Calculated properties

Calculations on intermetallic LuScTi4Co6 (space group I4/mmm) (external pressure of 5 GPa) with PBEsol yield a DOS near EF (about ±0.4 eV) of 0.941 states/eV per atom, a spin polarisation near the Fermi level of -0.50 % and a maximum atom-resolved spin moment of 0.153 μ_B.
With LAK, we obtain for intermetallic FePd (space group Fddd) a DOS near EF (about ±0.4 eV) of 0.776 states/eV per atom, a spin polarisation near the Fermi level of -71.84 % and a maximum atom-resolved spin moment of 3.294 μ_B. Measurements on FePd (P4/mmm) find an ordered moment of 3.01 μB (for Fe, extrapolated from room temperature to 0 K, by neutron diffraction).
Calculations on intermetallic VMo (space group Pm-3m) with HSE12 yield a DOS near EF (about ±0.4 eV) of 0.630 states/eV per atom.
With r2SCAN+SOC, we obtain for Sn4SiGe5 (space group R3m) a DOS near EF (about ±0.4 eV) of 0.052 states/eV per atom and an enthalpy of mixing ΔH_mix from the R3m end members Sn2Si3 and Sn2Ge3 of 2.449 meV atom⁻¹.
Calculations on scandium copper rhodium silicide (Sc2CuRh3Si4) (space group C222) with PBEsol yield a DOS near EF (about ±0.4 eV) of 0.444 states/eV per atom, a G_Hill of 73.32 GPa, a Young's modulus (Voigt–Reuss–Hill average) of 191.8 GPa, an ω_max(Γ) of the simulation cell of 517.0 cm⁻¹, an enthalpy of mixing ΔH_mix from the I4/mmm end members ScRh2Si2 and ScCu2Si2 of 19.01 meV atom⁻¹ and a Poisson's ratio (Hill) of 0.308.
With r2SCAN, we obtain for intermetallic HfAu2CuZn2 (space group C2/m) a DOS near EF (about ±0.4 eV) of 0.446 states/eV per atom and an ω_max(Γ) of the simulation cell of 200.6 cm⁻¹.
With optB88-vdW, we obtain for tantalum niobium silicide (Ta2NbSi) (space group Ama2) a DOS near EF (about ±0.4 eV) of 1.007 states/eV per atom.
Calculations on ordered VSe1.5Te0.5 (space group P-6m2) with PBEsol yield a DOS near EF (about ±0.4 eV) of 0.509 states/eV per atom, a spin polarisation near the Fermi level of -26.06 % and a maximum atom-resolved spin moment of 1.246 μ_B.
Calculations on intermetallic Ca2Pt5AuAl4 (space group Cmmm) with r2SCAN+D3(BJ)-ATM (remark: doubtful) yield a DOS near EF (about ±0.4 eV) of 0.278 states/eV per atom and an enthalpy of mixing ΔH_mix from the P6/mmm end members CaPt3Al2 and CaAu3Al2 of 3.353 meV atom⁻¹.
Calculations on TaVIr6Al4 (space group I4/mmm) (+2.4% uniaxial strain along [001], other dimensions held) with rMS-RPBEl yield a DOS near EF (about ±0.4 eV) of 0.379 states/eV per atom, an E(ε) − E(0) of 8.868 meV atom⁻¹ and a uniaxial stress (tension positive) of 8.486 GPa.
Calculations on intermetallic Hf3NbPd8 (space group C2/m) (at the lattice parameters of NbV3Pd8) with LDA yield a DOS near EF (about ±0.4 eV) of 0.539 states/eV per atom.
With HSE06, we obtain for TiTaSi (space group I4/mmm) a DOS near EF (about ±0.4 eV) of 0.422 states/eV per atom and an ω_max(Γ) of the simulation cell of 394.9 cm⁻¹.